Ag2GaAlSe4 in I-4 was studied in PBEsol (remark: without LO-TO splitting), where its ω_max(Γ) equals 341 cm⁻¹.
orthorhombic YAlO3 (+2.4% uniaxial strain along [100]) was studied in r2SCAN (remark: without LO-TO splitting), where its ω_max(Γ) equals 723 cm⁻¹.
Within PET-OMat-S (machine-learned potential), intermetallic La2AuAg3 in Pmm2 (at 4 GPa) (remark: without LO-TO splitting) is found to have an ω_max(Γ) of 168 cm⁻¹.
Within GFN1-xTB (tight binding), GeSiC in P3m1 (remark: without LO-TO splitting) is found to have an ω_max(Γ) of 662 cm⁻¹.
Measurements on unstrained AgNCO (P21/m) find a highest zone-centre phonon of 2152 cm⁻¹ (powder, FT-IR absorption). Within rVV10, AgNCO in P21/m (-1% biaxial strain in the (001) plane) (remark: without LO-TO splitting) is found to have an ω_max(Γ) of 2162 cm⁻¹.
Within PBEsol, Cs2Cu2Cl2IBr in Amm2 (+4.5% uniaxial strain along [001], other dimensions held) (remark: without LO-TO splitting) is found to have an ω_max(Γ) of 244 cm⁻¹.
Within LDA, Cd2OS in P3m1 (at 1 GPa) (remark: without LO-TO splitting) is found to have an ω_max(Γ) of 438 cm⁻¹.
BAl4Sb5 in Cm was studied in HSE06 (remark: without LO-TO splitting), where its ω_max(Γ) equals 541 cm⁻¹.
Within r2SCAN, GaPbIO6 in P312 (-0.5% biaxial strain in the (0001) plane) (remark: without LO-TO splitting) is found to have an ω_max(Γ) of 698 cm⁻¹.
the yttrium gold silicide YAu2Si2 in I4/mmm (+4.5% shear strain between [110] and [001]) was studied in r2SCAN (remark: without LO-TO splitting), where its ω_max(Γ) equals 483 cm⁻¹.
WC-type ZrSe was studied in GFN1-xTB (tight binding) (remark: without LO-TO splitting), where its ω_max(Γ) equals 152 cm⁻¹.
B2NP in P-4m2 was studied in vdW-DF2 (remark: without LO-TO splitting), where its ω_max(Γ) equals 935 cm⁻¹.
Al3B4N7 in R3m was studied in r2SCAN (remark: without LO-TO splitting), where its ω_max(Γ) equals 1242 cm⁻¹.
Within PBEsol, AuBiS2 in R-3m (-0.75% biaxial strain in the (0001) plane) (remark: without LO-TO splitting) is found to have an ω_max(Γ) of 396 cm⁻¹.
the tin lead arsenide Sn5PbAs6 in Cm (on the lattice of Sn5GeAs6) was studied in PET-MAD-S 1.6+D3(BJ) (machine-learned potential) (remark: without LO-TO splitting), where its ω_max(Γ) equals 241 cm⁻¹.
Within PBEsol, intermetallic Co4Ni in Immm (-1.2% biaxial strain in the (100) plane) (remark: without LO-TO splitting) is found to have an ω_max(Γ) of 279 cm⁻¹.